formula, symmetry, system, method, remark, result, expt.
Pt2RhCu5 intermetallic, "I4/mmm, No. 139", -, r2SCAN meta-GGA, -, density 13.10 g/cm³; mean distance to the nearest neighbour 2.602 Å; lattice constant a 5.381 Å; lattice constant c 7.098 Å; mean distance from the Rh site to its 12 nearest neighbours 2.631 Å, -
B2NP, P-4m2, -, r2SCAN meta-GGA, -, lowest optical phonon at the zone centre (negative if imaginary) 268.1 cm⁻¹; mean electronic relative permittivity 7.432; long-wavelength refractive index (mean over directions) 2.726, -
Mn2RuC6P6, "P-31m, No. 162", -, DFT (PBEsol), not the ground state, elastic constant C13 13.68 GPa; elastic constant C33 15.09 GPa; elastic constant C44 5.95 GPa; largest spin moment on one atom 3.807 μB; Poisson's ratio (Hill average) 0.362; longitudinal speed of sound in a polycrystal 3.056 km/s, -
cobalt hafnium silicide Co2HfSi2, "I4/mmm, No. 139", "(100)-plane biaxial strain: +1.5%, cell clamped out of plane", r2SCAN meta-GGA, -, "density of states within about 0.2 eV of the Fermi level 0.440 states/eV per atom; energy relative to the unstrained cell 8.584 meV/atom; mean in-plane stress, positive in tension 6.780 GPa", -
K4SiGeP4, "I222, No. 23", uniaxial strain ∥ [001]: -1%, optB86b-vdW, -, theoretical smallest direct gap 1.469 eV, -
TaNi5Al4 intermetallic, "P4/mmm, No. 123", -, HSE06 hybrid DFT, -, lowest optical phonon at the zone centre (negative if imaginary) 78.18 cm⁻¹, -
InCu2Sn4 intermetallic, "R-3m, No. 166", -1% biaxial strain parallel to (11-20), r2SCAN meta-GGA, -, lowest optical phonon at the zone centre (negative if imaginary) 53.88 cm⁻¹, -
Ti2Si, I4/mcm, -, r2SCAN-L, -, volume 15.4 Å³/atom, -
RhCu3Al4 intermetallic, "P4/mmm, No. 123", -, DFT (PBEsol), -, elastic constant C33 188.2 GPa; elastic constant C44 98.37 GPa; Poisson's ratio (Hill average) 0.340; longitudinal speed of sound in a polycrystal 5.827 km/s; transverse speed of sound in a polycrystal 2.870 km/s; elastic Debye temperature 408.3 K, -
Ta2WZrC4, Cmmm, on the lattice of Ta2WTiC4, DFT (PBEsol), -, density of states within about 0.2 eV of the Fermi level 0.282 states/eV per atom, -
calcium scandium germanide CaScGe2, "Amm2, No. 38", -, DFT (PBEsol), without LO-TO splitting, highest zone-center phonon 253 cm-1, -
LaRh2Zn3 intermetallic, "P6/mmm, No. 191", uniaxial strain ∥ [1-100]: +2%, HSE06 hybrid DFT, -, lowest optical phonon at the zone centre (negative if imaginary) 84.78 cm⁻¹, -
AlB5P5As, "Pm, No. 6", -, HSE06 hybrid DFT, -, theoretical band gap 0.57 eV, -
Mn3CoNi2 intermetallic, "P4/mmm, No. 123", -, MEAM (force field), -, highest zone-centre vibration of the computed cell 293.2 cm⁻¹, -
cesium calcium phosphide CsCaP, "P4/nmm, No. 129", -, r2SCAN meta-GGA, -, theoretical band gap 1.91 eV, -
RuAl2, I4/mmm, -, DFT (PBEsol), -, elastic constant C44 173.9 GPa; Poisson's ratio (Hill average) 0.210; longitudinal speed of sound in a polycrystal 7.477 km/s; transverse speed of sound in a polycrystal 4.531 km/s; elastic Debye temperature 623.3 K, "RuAl2 (orthorhombic TiSi2 type, Fddd): Debye temperature 520 K (ceramic, from elastic constants, ultrasonic pulse echo)"